{"compound": "InMoO4F", "space_group": "C2/m", "system": "+3% uniaxial strain along [001], other dimensions held", "method": "DD-r2SCANH", "computed band gap [eV]": 7.42}
{"compound": "ThOHCl", "space_group": "R3̄m, rhombohedral", "method": "HSE06+D3(BJ)", "computed band gap [eV]": 5.19}
{"compound": "In₃GaAs₂NSb", "space_group": "Cm, monoclinic", "method": "AM05", "computed band gap [eV]": 0.00}
{"compound": "WC-type NbN", "space_group": "P-6m2", "system": "-2% biaxial strain in the (10-10) plane", "method": "DFT-HSE06", "computed band gap [eV]": 0.00, "experiment": "unstrained NbN (phase not stated): band gap 0 eV (a metal, no gap)"}
{"compound": "L12 TaAl₃", "method": "vdW-DF3-opt2", "computed band gap [eV]": 0.00, "experiment": "TaAl3 (I4/mmm): band gap 0 eV (metallic, no gap)"}
{"compound": "ordered Ba₀.₅Sr₀.₅NbO₃", "space_group": "Fm3̄m, cubic", "method": "DFT (LDA)", "computed band gap [eV]": 0.00}
{"compound": "BaAuSi", "space_group": "Pmma", "system": "on the lattice of SrAuSi", "method": "DFT-HSE06", "computed band gap [eV]": 0.00}
{"compound": "ordered Cd₀.₂₅Hg₀.₂₅Zn₀.₅S", "space_group": "Cm, monoclinic", "system": "+1.5% strain along [010], no Poisson relaxation", "method": "PBEsol+D3(BJ)", "computed band gap [eV]": 0.85}
{"compound": "F", "space_group": "C2/m, monoclinic", "system": "P = 1.5 GPa", "method": "r2SCAN+D3(BJ)", "remark": "doubtful", "computed band gap [eV]": 3.30}
{"compound": "Ag₅H₄F", "space_group": "R3̄m, rhombohedral", "system": "fixed Na₅H₄F cell", "method": "HISS", "computed band gap [eV]": 1.78}
{"compound": "MnP-type NiSi", "space_group": "Pnma, orthorhombic", "system": "ε_biax = +3% in the (001) plane", "method": "DFT-HSE06", "computed band gap [eV]": 0.00, "experiment": "unstrained NiSi (Pnma): band gap 0 eV (a metal, no gap)"}
{"compound": "Ba₃Tl₂O₅Se", "space_group": "P4/mmm, tetragonal", "method": "WC", "computed band gap [eV]": 0.00}